Computed values

| formula | space group | experiment | functional | mean atomic volume [Å³/atom] |
|---|---|---|---|---|
| Bi16O25 | I-42m | - | hybrid DFT (HSE06) | 17 |
| Sr5Cr5O14 | R-3m | - | r2SCAN+rVV10 | 12 |
| Bi2TeSe2 | R3m | Bi2TeSe2 (R-3m): volume 29.43 Å³/atom (diffraction) | r2SCAN+rVV10 | 31 |
| Sr3WO6 | R-3 | - | hybrid DFT (HSE06) | 16 |
| LiMg3Zn | Cmcm | - | DFT (r2SCAN) | 19 |
| ordered Ag2Te0.5Se2.5 | P1 | - | DFT (r2SCAN) | 26 |
| PdV2O6 | C2/c | - | r2SCANh | 14 |
| LaThCo4 | Pmmm | - | DFT (r2SCAN) | 19 |